DFT results

| Compound | Symmetry | Case | Method | Result | expt. |
|---|---|---|---|---|---|
| ordered Zr₀.₄Ti₀.₆N | No. 12 | - | PBE | volume per atom 10.7 Å3/atom | - |
| ZnCdSSe | Pm | - | PBEsol0 | theoretical VBM–CBM gap 2.21 eV | Cd0.5Zn0.5S0.5Se0.5 (wurtzite, P63mc): band gap = 2.43 eV (film, 300 K, optical transmission) |
| low cristobalite (silicon(IV) oxide) | - | (001)-oriented surface, 7.0 Å film | PBEsol | electron affinity χ 4.46 eV | SiO2 (phase not stated): electron affinity = 0.9 eV |
| SnKAs (101̄0) | No. 186 | 10.7 Å film | r2SCAN | average nearest-neighbor distance ⟨dNN⟩ 2.884 Å; slab thickness between the outermost nuclei 9.945 Å; minimum nearest-neighbour distance 2.641 Å | - |